GGA-PBE predicts that Si$_{3}$C$_{2}$Ge(100) [I$\bar{4}$m2] (slab thickness = 8.2 Å) has a nearest-neighbor distance averaged over all atoms of 1.960 angstrom, a separation of the film's two opposite outermost atomic planes of 8.096 angstrom and a minimum distance between any two atoms of 1.815 angstrom.
PET-OMAD-S+D3(BJ) (machine-learned potential) predicts that an ultrathin sheet of Mo$_{3}$S$_{4}$Se$_{2}$ [Cm] (1L) has a formation enthalpy of -0.80 eV per atom.
GGA-PBE predicts that InGa$_{2}$N$_{3}$(010) [Cm] (slab thickness = 10.0 Å) has an ionization potential of 5.27 eV.
r²SCAN gives GaAlS$_{3}$ [C2/m] a formation enthalpy of -1.00 eV per atom.
GGA-PBEsol predicts that SnHf$_{2}$SiO$_{8}$ [Imm2] has a V/N of 11.2 A^3/atom.
mBJ predicts that the neutral Si vacancy (site 4 of 4) in SiGe [P1] (32 atoms/cell) (remark: doubtful) has a total spin magnetic moment of the cell of 0.277 Bohr magnetons and a largest local spin magnetic moment μ$_{spin}$ of 0.076 Bohr magnetons.
rev-vdW-DF2 gives an ultrathin sheet of chromium sulfide bromide [Pmmn] (2-layer stack) a computed energy gap of 0.34 eV. Experimentally, CrSBr (Pmmn) has an optical gap of 1.32 eV (film, 7 layers, 4 K, micro-photoluminescence).
GGA-PBEsol gives an Au-for-Pt substitution (site 2 of 2) in PtPdGeSi [Pm] (substitution level 1/8) a substitution energy of 1.53 eV.
GGA-PBEsol predicts that WRuO$_{4}$(010) [Cmmm] (slab thickness = 10.3 Å) has a nearest-neighbor distance averaged over all atoms of 1.942 angstrom, a separation of the film's two opposite outermost atomic planes of 9.552 angstrom and a minimum distance between any two atoms of 1.923 angstrom.
GGA-PBEsol gives the (11$\bar{2}$0) surface of sudburyite (palladium antimonide) [P6$_{3}$/mmc] (slab thickness = 4.1 Å) a nearest-neighbor distance averaged over all atoms of 2.608 angstrom, a separation of the film's two opposite outermost atomic planes of 2.631 angstrom and a minimum distance between any two atoms of 2.608 angstrom.
GGA-PBE gives SiGe$_{3}$O$_{8}$ [P3] an effective mass of electrons of 0.52 mₑ.
optB88-vdW gives the neutral O vacancy (site 1 of 6) in CdZn$_{5}$O$_{6}$ [P3m1] (36-atom supercell, referenced to the pure elements) (remark: doubtful: it includes the strain energy of another functional's geometry) a formation energy of 4.02 eV.
WC gives a C-for-N substitution in B1 aluminum nitride (12.5% C doping) (remark: doubtful) a total spin magnetic moment of the cell of 0.157 Bohr magnetons and a largest local spin magnetic moment μ$_{spin}$ of 0.058 Bohr magnetons.
GGA-PBE gives the (110) surface of anatase-type ZrO2 [I41/amd] (5.6 Å film) (remark: doubtful: it includes the strain energy of another functional's geometry) a surface energy of 1.36 J/m². As measured, ZrO2 (monoclinic, P21/c) has a mean surface energy of 2.9 J/m² (surface enthalpy, hydrated surface, averaged over facets, calorimetry on nanoparticles).
r²SCAN gives neutral antisite Ta on the Ti sublattice in Ta$_{2}$WTiSi$_{4}$ [Pmm2] (32-atom supercell, referenced to the pure elements) a formation energy of 0.48 eV.
optB88-vdW predicts that CoNiSi$_{4}$ [R$\bar{3}$m] has a N(E) within ~0.4 eV of E$_{F}$ of 0.188 states/eV per atom.
LDA predicts that a Zr-for-Ti substitution (next to 4 C and 2 N) in Ti$_{4}$C$_{3}$N [Pm$\bar{3}$m] (substitution level 1/16) (remark: doubtful: it includes the strain energy of another functional's geometry) has a substitution energy of 0.56 eV.
GGA-PBE gives the (11-20) surface of TlBiS2 [R-3m] (8.2 Å film) a computed energy gap of 1.45 eV. Measurements on bulk TlBiS2 (R-3m) find a band gap of 0.4 eV.
GGA-PBEsol gives Sn$_{3}$Ge$_{4}$C$_{3}$ [Cm] an a-axis lattice constant of 6.413 angstrom, a b of 3.707 angstrom, a lattice parameter c of 15.86 angstrom, a volumetric mass density of 6.072 g/cm3, a nearest-neighbor distance averaged over all atoms of 2.183 angstrom and a mean interatomic distance between carbon and its 4 nearest neighbouring atoms of 2.204 angstrom.
GGA-PBEsol gives titanium dioxide(001) [Pnma] (slab thickness = 9.0 Å) an ionization potential of 6.65 eV. As measured, TiO2 (P42/mnm) has an ionisation energy of 7.57 eV (single crystal, (001) face, UPS work function plus XPS valence-band edge).
GGA-PBEsol gives tetradymite (Bi2Te2S) [R-3m] (remark: doubtful: the gap is so narrow that the bands may be inverted) a direction-averaged hole mass m$_{h}$ (harmonic mean) of 0.149 mₑ.
GGA-PBE gives the (110) surface of CsCl-type IrGa [Pm-3m] (10.8 Å film) a surface energy of 1.11 J/m².
GGA-PBE predicts that Ti$_{2}$Ag [I4/mmm] has a formation enthalpy of -0.07 eV per atom. Measurements on Ti2Ag (I4/mmm) find a formation enthalpy of -6.901 kJ/mol (powder, direct synthesis calorimetry).
GGA-PBEsol gives the neutral Al vacancy in AuGaAl [R$\bar{3}$m] (24 atoms/cell) a mean outward relaxation of the nearest neighbours around the defect of 0.036 angstrom and a maximum displacement of a host atom from its unrelaxed position of 0.075 angstrom.
GGA-PBEsol predicts that W$_{3}$Ge$_{2}$Si$_{4}$(001) [C2/m] (slab thickness = 18.0 Å) has a nearest-neighbor distance averaged over all atoms of 2.568 angstrom, a separation of the film's two opposite outermost atomic planes of 17.19 angstrom and a minimum distance between any two atoms of 2.494 angstrom.
r²SCAN gives Mg$_{4}$SnGeSi$_{2}$N$_{8}$ [P1] a one-third of the trace of the high-frequency dielectric tensor of 4.553 and a direction-averaged n(0) of 2.134.
HSEsol gives the neutral Bi vacancy (site 3 of 3) in Ca$_{2}$Mg$_{4}$AsBi$_{3}$ [P3m1] (30 atoms/cell) a computed energy gap between occupied and unoccupied states of 0.000 eV and a largest local spin magnetic moment μ$_{spin}$ of 0.027 Bohr magnetons.
GGA-PBEsol predicts that LaIrSi-type BaPtAs(001) (slab thickness = 13.4 Å) has a WF of 3.31 eV.
GGA-PBE gives PbMgO2 [P4/nmm] an a-axis lattice constant of 3.209 angstrom, a lattice parameter c of 11.94 angstrom, a volumetric mass density of 7.118 g/cm3, a nearest-neighbor distance averaged over all atoms of 2.195 angstrom and a minimum distance between any two atoms of 2.047 angstrom.
GGA-PBEsol predicts that hexagonal lanthanum oxide(0001) [P$\bar{3}$m1] (slab thickness = 12.1 Å) has a nearest-neighbor distance averaged over all atoms of 2.411 angstrom, a separation of the film's two opposite outermost atomic planes of 10.19 angstrom and a minimum distance between any two atoms of 2.334 angstrom.
optB88-vdW gives TaWSe$_{4}$ [P$\bar{6}$m2] a N(E) within ~0.4 eV of E$_{F}$ of 0.372 states/eV per atom.
PW91 predicts that 4H-silver(0001) [P6$_{3}$/mmc] (slab thickness = 4.8 Å) (remark: doubtful) has a N(E) within ~0.2 eV of E$_{F}$ of 0.298 states/eV per atom.